Computed values

When hcp Mg (P63/mmc) is calculated with HSE06 hybrid DFT, the bulk modulus is 38 GPa. In experiments on it, the bulk modulus is 35.6 GPa (experimental value quoted from the AIP Handbook).
We ran vdW-DF2 on AlTi4N3 (P63/mmc) and found that its bulk modulus is 177 GPa. In experiments on it, the bulk modulus is 216 GPa (powder, synchrotron X-ray diffraction in a diamond anvil cell to 55 GPa).
We ran r2SCAN+U on alpha-Co2SiO4 and found that its bulk modulus is 150 GPa. Experiment gives it a bulk modulus of 150.2 GPa (olivine).
When CdSiP2 (I-42d) is calculated with r2SCAN+rVV10, the bulk modulus is 86 GPa. Measurements on it find a bulk modulus of 97 GPa (chalcopyrite).
When B2 CsBr is calculated with RPBE, the bulk modulus is 8 GPa. In experiments on it, the bulk modulus is 15.8 GPa (single crystal, 286 K, from single-crystal elastic constants).
We ran r2SCAN+D3 on antifluorite Mg2Si and found that its bulk modulus is 60 GPa. Experiment gives it a bulk modulus of 57 GPa.
We ran revTPSS on cyanospinel K2Zn(CN)4 and found that its bulk modulus is 15 GPa.
When crednerite CuMnO2 is calculated with B3LYP, Reuss's bound, as under hydrostatic pressure, the bulk modulus is 84 GPa. In the lab, it shows a bulk modulus of 116 GPa (monoclinic distorted delafossite, powder, synchrotron XRD in diamond anvil cell).
When LaRu4P12 (Im-3) is calculated with PET-MAD, Reuss's bound at 300 K, on a structure that the potential relaxed and DFT didn't, the bulk modulus is 126 GPa. Experimentally, it has a bulk modulus of 170 GPa (synchrotron powder XRD in diamond anvil cell to 10 GPa).
We ran GGA-PBEsol on zincite (ZnO) and found that its bulk modulus is 145 GPa. When it is measured, the bulk modulus is 139 GPa (wurtzite, low-temperature limit).
When benitoite (BaTiSi3O9) is calculated with revPBE+D3, the bulk modulus is 111 GPa. In the lab, BaTiSi3O9 (P-6c2) shows a bulk modulus of 117.9 GPa (benitoite, low-pressure hexagonal, single crystal, single-crystal X-ray diffraction compression).
We ran optB86b-vdW on Nb4AlC3 (P6_3/mmc) and found that its bulk modulus is 223 GPa.
When CsTi3Bi5 (P6/mmm) is calculated with B3LYP, the bulk modulus is 22 GPa.
We ran revTPSS on CaTiSiO5 (C2/c) and found that its bulk modulus is 126 GPa. Experimentally, it has a bulk modulus of 131.4 GPa (titanite A2/a, isothermal, high-pressure A2/a phase, fit to data above 3.6 GPa, K' fixed at 4, high-pressure X-ray diffraction).
When CdI2-type CoBr2 is calculated with rev-vdW-DF2, Reuss's bound, as under hydrostatic pressure, the bulk modulus is 22 GPa. Experimentally, CoBr2 (P-3m1) has a bulk modulus of 24.9 GPa.
When B1 SrO is calculated with r2SCANh, the bulk modulus is 96 GPa. As measured, it has a bulk modulus of 91.2 GPa.
When hexagonal WC is calculated with r2SCAN0, the bulk modulus is 439 GPa. When it is measured, the bulk modulus is 384 GPa (WC type).
We ran PET-MAD, Reuss's bound at 300 K, on a structure that the potential relaxed and DFT didn't on rock-salt KCl (Fm-3m) and found that its bulk modulus is 16 GPa. In experiments on it, the bulk modulus is 18.1 GPa (295 K, Voigt-Reuss-Hill average of measured elastic constants).
We ran PBE+U on rocksalt VN (Fm-3m) and found that its bulk modulus is 220 GPa. Experiment gives VN (Fm-3m) a bulk modulus of 268 GPa (single crystal, film, Voigt-Reuss-Hill average of measured single-crystal elastic constants).
When Cs2W3O9(TeO3) (P63) is calculated with MS2, the bulk modulus is 53 GPa.
We ran PBEsol, Reuss's bound at 300 K, on the crystal relaxed again in that on CsCl-type CsI (Pm-3m) and found that its bulk modulus is 10 GPa. Experimentally, it has a bulk modulus of 12.2 GPa.
When chalcopyrite-type ZnSnP2 is calculated with GGA-PBEsol, the bulk modulus is 73 GPa. When ZnSnP2 (I-42d) is measured, the bulk modulus is 69.4 GPa (chalcopyrite, 298 K).
When CsCl-type LaAg (Pm-3m) is calculated with r2SCAN+rVV10, the bulk modulus is 58 GPa. Measurements on it find a bulk modulus of 48.9 GPa (270 K, from measured elastic constants).
When alpha-CsCl (Pm-3m) is calculated with r2SCAN meta-GGA, the bulk modulus is 18 GPa. Experiment gives it a bulk modulus of 17.1 GPa (isothermal, static compression).
We ran HSE06+D3 on Ta4AlC3 (P63/mmc) and found that its bulk modulus is 273 GPa. As measured, it has a bulk modulus of 261 GPa (powder, anvil cell compression).
We ran r2SCAN0 on CaF2 (Fm-3m) and found that its bulk modulus is 92 GPa. In the lab, it shows a bulk modulus of 86.3 GPa (isothermal).
When rocksalt SrSe (Fm-3m) is calculated with vdW-DF3-opt2, the bulk modulus is 45 GPa. Experimentally, it has a bulk modulus of 46.7 GPa (298 K, isothermal).
We ran PBE0 on O'3-NaNiO2 (C2/m) and found that its bulk modulus is 128 GPa. Experimentally, NaNiO2 (C2/m) has a bulk modulus of 119.6 GPa (monoclinic Jahn-Teller distorted layered, 290 K, high-pressure neutron powder diffraction).
We ran PET-OMAD, Reuss's bound at 300 K, on a structure that the potential relaxed and DFT didn't on magnesite (MgCO3) (R-3c) and found that its bulk modulus is 98 GPa. When it is measured, the bulk modulus is 117 GPa.
When orthorhombic CsPbBr3 is calculated with BEEF-vdW, the bulk modulus is 16 GPa. As measured, it has a bulk modulus of 15 GPa (orange 3D perovskite, single crystal, high-pressure single-crystal XRD).
We ran r2SCAN meta-GGA on cubic BaF2 (Fm-3m) and found that its bulk modulus is 61 GPa. Experiment gives it a bulk modulus of 58.4 GPa (298 K, adiabatic, from single-crystal elastic constants, ultrasonic).
When beta-NaBH4 (P4_2/nmc) is calculated with DFT-LDA, the bulk modulus is 27 GPa. Experimentally, it has a bulk modulus of 22.2 GPa (tetragonal).